Simulation summary

| Crystal | Space group | Case | Functional | Remark | Result | experimental value |
|---|---|---|---|---|---|---|
| tetragonal CaCu$_{16}$Be$_7$SnSi$_7$Te$_{32}$ | P$\bar{4}$2m, No. 111 | - | HSEsol | - | calculated band gap E$_g$ 0.78 eV | - |
| trigonal TaIr$_3$Au$_2$ | P$\bar{3}$m1, No. 164 | - | DFT-r2SCAN | - | mass density 20.32 g cm⁻³; cohesion energy 6.40 eV atom⁻¹; DOS(E$_F$) 0.262 per eV per atom | - |
| tetragonal Ta$_2$CoAu | P4/nmm, No. 129 | - | DFT-r2SCAN | - | volume 16.1 Å³ per atom | - |
| cubic LiZr$_3$Zn$_4$ | Im$\bar{3}$m, No. 229 | - | DFT-r2SCAN | the magnetic order is undecided | magnetization M 0.08 Bohr magnetons per atom | - |
| triclinic V$_{13}$S$_{16}$(001) | P$\bar{1}$, No. 2 | - | DFT-r2SCAN | - | ionization potential (IP) 5.20 eV | - |
| rhombohedral Ba$_2$SrLa$_5$Ir$_2$Ga$_{10}$ | R$\bar{3}$m, No. 166 | - | r²SCAN+rVV10 | - | volume 27.8 Å³ per atom | - |
| trigonal Bi$_4$GeTe$_7$ | P$\bar{3}$m1, No. 164 | - | DFT-HSE06 | - | calculated band gap E$_g$ 0.95 eV | band gap = 0.22 eV (0 K, intrinsic conductivity against temperature) |
| orthorhombic LiAl$_5$As$_4$Te$_2$ | Pmc2$_1$, No. 26 | - | r²SCAN+rVV10 | - | bulk modulus 56 GPa | - |
| orthorhombic Ti$_3$BN(100) | Pnma, No. 62 | - | DFT-r2SCAN | - | vacuum work function 3.39 eV | - |
| ScMn5Ga7 | Imm2 | - | DFT-r2SCAN | - | volume 15.3 Å³ per atom | - |
| Ca2MgSn3Te6 | P-3m1 | - | HSE06+D3 | - | calculated band gap E$_g$ 0.93 eV | - |
| rhombohedral BaSr$_3$Te$_2$Se$_2$ | R3m, No. 160 | - | DFT-r2SCAN | - | bulk modulus 38 GPa | - |
| trigonal Na$_4$Mg$_4$GaAl$_3$H$_{24}$ | P$\bar{3}$1c, No. 163 | - | derived from HSE06, and from the study of self-trapping (r²SCAN, with the carrier's self-interaction removed), with any spin-orbit correction | - | calculated band gap (including any spin-orbit correction) minus the self-trapped hole level depth 0.50 eV | - |
| cubic Ta$_2$FeCo$_3$Al$_2$(110) | Pn$\bar{3}$m, No. 224 | - | DFT-r2SCAN | - | surface formation energy 2.68 J/m² | - |
| tetragonal MnBe$_2$P$_2$ | P$\bar{4}$m2, No. 115 | - | DFT-r2SCAN | - | G 43 GPa; tensile modulus 108 GPa | - |
| Ba3Sr9Bi4Br12 | R-3m | interstitial H | r²SCAN, against HSE06's band edges | - | depth of the deepest CTL from the closest band edge 0.65 eV; acceptor energy level E$_A$ measured from the top of the valence band 0.65 eV; defect formation energy of interstitial hydrogen in the +1 charge state for E$_F$ at the top of the valence band 0.99 eV | - |